Task: estimate the r2SCAN result for Ta3AgAu2Zn6 (space group Cmmm).
Answer: ΘD (elastic) 277.2 K

Q: What does rev-vdW-DF2 give for F2O2Pd (space group No. 2) (ε_biax = +2.4% in the (100) plane)?
A: The mean atomic volume is 13.1 Å^3/atom.

Q: What does r2SCAN give for AgNiPt2Ti8 (space group No. 10) (remark: doubtful: it includes the strain energy of another functional's geometry)?
A: The heat of formation is -0.35 eV per atom.

Q: What does SevenNet-l3i5 (machine-learned potential) give for Ba2Mg2Sb2O (space group I4/mmm)?
A: The heat of formation is -1.33 eV per atom.

Q: What does rVV10 give for C6Br6 (space group P21/c) (on the lattice of C6Cl6)?
A: The B0 is 46 GPa.

Q: What does SCAN give for CrO12W3 (space group No. 107) (remark: doubtful)?
A: The imaginary part of the refractive index at 589 nm is 0.961.

Task: estimate the MACE-MPA-0 (machine-learned potential) result for AlCu3Pt (space group No. 44).
Answer: mean atomic volume 13.1 Å^3/atom

Task: estimate the N12 result for CoGeMo (space group No. 62).
Answer: mean atomic volume 13.1 Å^3/atom

Q: What does LDA give for CrO3W (space group No. 167)?
A: The magnetization M is 0.85 Bohr magnetons per atom.

Task: estimate the MACE-MPA-0 (machine-learned potential) result for Ti3Mn2Pd (space group P4/mmm).
Answer: mean atomic volume 13.9 Å^3/atom

Task: estimate the WC result for Pt3Au (space group Cmmm).
Answer: density of states within about 0.2 eV of the Fermi energy 1.216 states/eV per atom and average Fermi velocity 3.781 10⁵ m/s

Q: What does PET-OMat-S (machine-learned potential) give for HfPd4Zn (space group No. 216)?
A: The heat of formation is -0.41 eV per atom.

Task: estimate the TASK result for AsBa2Ge2P3 (space group No. 5) (under uniaxial strain of -0.8% in the [001] direction).
Answer: calculated VBM–CBM gap 1.24 eV

Task: estimate the PET-OMat-S (machine-learned potential) result for Cd3MgSTe3 (space group No. 156) (remark: without LO-TO splitting).
Answer: highest phonon wavenumber at q = 0 (without LO–TO splitting) 266 1/cm

Task: estimate the HSE06 result for Hf4NbS8Te2 (space group No. 156).
Answer: density of states within about 0.4 eV of the Fermi energy 0.257 states/eV per atom

Q: What does MACE-MPA-0 (machine-learned potential) give for Br2CsH (space group No. 140) (constrained to the TlHBr2 lattice)?
A: The B0 is 23 GPa.

Q: What does r2SCAN give for AlCo5Cu (space group No. 107) (ε_biax = +1.6% in the (001) plane)?
A: The density of states within about 0.2 eV of the Fermi energy is 0.604 states/eV per atom, the spin polarization near EF is -54.43 % and the largest on-site spin moment is 1.920 μ_B.

Q: What does HSE06 give for Co7Ru2Y3 (space group No. 166)?
A: The magnetization M is 1.31 Bohr magnetons per atom.

Q: What does HSE06+BSE give for B6CaO12Pb2 (space group No. 148) ((0001) plane strained biaxially by -2.25%, remaining dimensions unchanged)?
A: The ground-state direct-exciton binding energy is 0.807 eV and the refractive index at λ = 589 nm from the Bethe–Salpeter equation is 2.006.

Q: What does LDA give for VWMoSe6 (space group P3m1)?
A: The magnetization M is 0.00 Bohr magnetons per atom.

Q: What does BEEF-vdW give for CuFe2Si (space group Fm-3m) (remark: without LO-TO splitting)?
A: The highest phonon wavenumber at q = 0 (without LO–TO splitting) is 316 1/cm.

Task: estimate the MACE-MPA-0 (machine-learned potential) result for HfW2CrN2 (space group P4mm) (remark: without LO-TO splitting).
Answer: highest phonon wavenumber at q = 0 (without LO–TO splitting) 575 1/cm

Q: What does PBEsol give for BaAgBi (space group P63/mmc) (-1.5% biaxial strain in the (11-20) plane)?
A: The lattice parameter a is 4.878 Å, the cell length c is 8.985 Å, the mass density is 8.047 g cm⁻³, the mean NN distance is 3.068 Å, the min. Ba–1NN distance is 3.570 Å and the largest Ba–ligand distance in the first coordination shell is 3.639 Å.
Measurements on unstrained BaAgBi (P63/mmc) find a = 4.953, c = 9.146 Å.

Task: estimate the rev-vdW-DF2 result for PtS2Se2Sn (space group No. 6).
Answer: effective mass of electrons 0.52 m_0

Task: estimate the GW (G0W0@r2SCAN) result for carbon dioxide (CO2) (space group No. 136) (initial structure: P41212).
Answer: calculated VBM–CBM gap 10.70 eV

Q: What does HSE06 give for BiCaO6RaSc (space group No. 216) (remark: doubtful)?
A: The effective mass of electrons is 0.39 m_0.

Task: estimate the PBEsol+SOC result for CoCu4S7Sn2 (space group No. 5) (remark: not the ground state).
Answer: magnetization M 0.21 Bohr magnetons per atom

Task: estimate the DD-r2SCANH result for O6SnSrZr2 (space group No. 146).
Answer: calculated VBM–CBM gap 4.77 eV

Task: estimate the MACE-MPA-0 (machine-learned potential) result for Al3MoNbNi3 (space group No. 25).
Answer: heat of formation -0.20 eV per atom

Task: estimate the sX-LDA result for chalcopyrite cadmium tin diarsenide ((001) plane strained biaxially by +3%, remaining dimensions unchanged).
Answer: strain-induced change in total energy 18.45 meV per atom and mean in-plane stress (negative in compression) 3.429 GPa

Task: estimate the LDA result for CSi5 (space group No. 156).
Answer: mean atomic volume 16.1 Å^3/atom

Task: estimate the LDA result for wurtzite magnesium telluride (space group No. 186) ([1-100]–[11-20] shear strain: +1.8%).
Answer: effective mass of electrons 0.15 m_0